Computed values

compound, space group, system, theory, remark, result, expt.
monoclinic Y2Si2O7, C2/m, in the unit cell of Sc2Si2O7, GGA-PBE, -, mean distance to the nearest neighbour 1.705 Å; mean distance from the Y site to its 6 nearest neighbours 2.184 Å, -
alpha-Si3N4, P31c, -, GGA-PBEsol, -, mean electron effective mass 0.69 m_e, "Si3N4 (amorphous): electron mass 0.5 m_e (film, approximate value)"
rhombohedral CuZnSn2O6, R3, -, rVV10, -, net magnetic moment 0.10 μB/atom, -
orthorhombic Pd4PbSi, Pmmn, in the unit cell of Pd4GeSi, r²SCAN, -, density of states within about 0.4 eV of the Fermi level 0.387 states/eV per atom, -
trigonal ordered WS0.5Se1.5, P3m1, -1% strain applied along the [1-100] axis, HSE06@PBE, -, theoretical band gap 1.23 eV, -
ZnSe, -, biaxially strained by -2.25% in the (110) plane, rSCAN, -, volume 22.1 Å³/atom, unstrained ZnSe (F-43m): volume 22.55 Å³/atom (diffraction)
Mg3PAs, Cmme, -2% biaxial strain in the (100) plane, PET-OMAD-S+D3(BJ) (machine-learned potential), -, volume 20.9 Å³/atom, -
orthorhombic ordered Ta0.25Nb0.75P, Pmm2, -, WC, -, formation energy -1.08 eV/atom, -
orthorhombic Pb4Sn2Ta2O13, Imm2, -, GGA-PBEsol, -, formation energy -1.97 eV/atom, -
monoclinic Hf2ZrWC4, C2/m, biaxially strained by -1% in the (100) plane, GGA-PBEsol, -, "density of states within about 0.2 eV of the Fermi level 0.289 states/eV per atom; energy relative to the unstrained cell 4.380 meV/atom; mean in-plane stress, positive in tension -5.902 GPa", -
orthorhombic InBAsP, Pmm2, -, GGA-PBE, -, bulk modulus 80 GPa, -
ReTe2, -, two-dimensional structure, r²SCAN, -, work function 4.03 eV, -
Sn3N4, P31c, -, GGA-PBEsol, doubtful: the gap is so narrow that the bands may be inverted, hole mass (harmonic mean over directions) 1.491 m_e, -
Cu3MnSb2, P4mm, -, r²SCAN, doubtful: it includes the strain energy of another functional's geometry, formation energy -0.02 eV/atom, -
Cd2Zn3S5, R3m, +3.6% biaxial strain in the (0001) plane, GGA-PBEsol, -, strain normal to the (0001) plane -2.564 %, -
hexagonal Au2AgSn, P-6m2, biaxially strained by +2% in the (0001) plane, DFT-LDA, -, volume 20.8 Å³/atom, -
rhombohedral Zn2GeHfO6, R3, -, HSE, -, theoretical smallest direct gap 4.789 eV, -
rhombohedral NaYbS2, R-3m, in the unit cell of NaYbSe2, GGA-PBEsol, -, static dielectric constant 18.0, -
hexagonal NbFe6Ge6, P6/mmm, FM ordering, GGA-PBE, -, lattice constant a 5.025 Å; lattice constant c 8.090 Å; density 8.108 g/cm³; mean distance to the nearest neighbour 2.523 Å, "NbFe6Ge6 (P6/mmm): a = 5.013, c = 8.019 Å (300 K, powder neutron diffraction)"
fluorite-type PtAl2, Fm-3m, -, DFT-LDA, -, bulk modulus 134 GPa, -
14H-SiC, P3m1, -, revTPSS, doubtful: it includes the strain energy of another functional's geometry, formation energy -0.37 eV/atom, "SiC (cubic, beta, F-43m): formation enthalpy -65.3 kJ/mol, or -0.338 eV/atom (298.15 K)"
monoclinic Zn2AsBr, P2, biaxially strained by -1.6% in the (001) plane, PBE+D3(BJ), -, "energy relative to the unstrained cell 2.812 meV/atom; mean in-plane stress, positive in tension -1.137 GPa", -
hexagonal MnBi, P6_3/mmc, biaxially strained by -0.75% in the (11-20) plane, AM05, -, "density of states within about 0.2 eV of the Fermi level 0.533 states/eV per atom; mean Fermi velocity 5.175 10⁵ m/s; spin polarisation near the Fermi level 0.21 %; largest spin moment on one atom 3.364 μB; energy relative to the unstrained cell 0.862 meV/atom; mean in-plane stress, positive in tension -0.819 GPa", "MnBi (P63/mmc): ordered moment 3.9 μB (for Mn, at 5 K, by neutron diffraction, on a single crystal)"
Ba2TiNbO6, P-3m1, -, DFT-LDA, doubtful: it includes the strain energy of another functional's geometry, formation energy -3.30 eV/atom, -